Simulation summary

## Zr6CuTe2 (P-62m), (10-10) surface, 13.1 Å film
DFT-r2SCAN results
work function Φ: 3.59 eV

## monoclinic BaLaAgS₃ (P2₁/m, No. 11), (010) surface, 8.5 Å film
MACE-MPA-0 (machine-learned potential) results
surface energy: 0.67 J/m2

## tetragonal FrAlGe (P4/nmm, No. 129)
DFT-PBEsol results
lowest optical phonon frequency at Γ (imaginary shown as negative): 39.95 cm-1

## rhombohedral PrC₃O₆H₃ (R3m, No. 160), neutral oxygen vacancy (2-fold site), 26-atom cell
DFT-HSE06 results
remark: doubtful
calculated largest spacing between adjacent energy levels near the Fermi level: 3.019 eV

## tetragonal Ba₃In₂O₆ (I4/mmm, No. 139), lutetium on the barium site (8-fold site), 1 in 9
MS2 results
remark: doubtful: it includes the strain energy of another functional's geometry
substitution energy: -0.97 eV

## tetragonal Ca₂IrAgC (P4/mmm, No. 123), platinum on the silver site, 1 in 6
DFT (LDA) results
electronic density of states near the Fermi level (within about 0.4 eV): 0.364 states/eV per atom

## HfVF6 (Fm-3m), neutral F vacancy, 32-atom cell
PBEsol+U results
net spin magnetisation per cell: 13 μB
largest on-site spin moment: 2.524 μB

## trigonal TaPt₂S₃Se₃ (P3m1, No. 156)
HSE06+D3(BJ) results
electronic density of states near the Fermi level (within about 0.4 eV): 0.176 states/eV per atom

## HfNb2MoC4 (C2/m)
MACE-MPA-0 (machine-learned potential) results
Voigt–Reuss–Hill shear modulus: 181.3 GPa
modulus of elasticity (Hill average): 458.9 GPa
Poisson's ratio from the Hill-averaged bulk and shear moduli: 0.265
aggregate compressional wave velocity V_P: 7.843 km s⁻¹
isotropic aggregate V_S: 4.433 km s⁻¹
Debye temperature from elastic wave velocities: 651.5 K

## IrPd2Te6 (P-31m), (10-10) surface, 6.2 Å film
DFT-PBEsol results
surface energy: 0.70 J/m2

## tetragonal Nb₂RhCo (P4/mmm, No. 123)
DFT-HSE06 results
electronic density of states near the Fermi level (within about 0.4 eV): 0.773 states/eV per atom

## cubic MgO₂ (Pa3̄, No. 205), rhodium on the magnesium site, 1 in 8
DFT-r2SCAN results
calculated largest spacing between adjacent energy levels near the Fermi level: 1.614 eV
calculated gap between the highest occupied and lowest unoccupied levels: 0.000 eV
expt.: MgO2 (Pa-3): optical gap = 4.41 eV (nanostructure, UV-Vis absorption)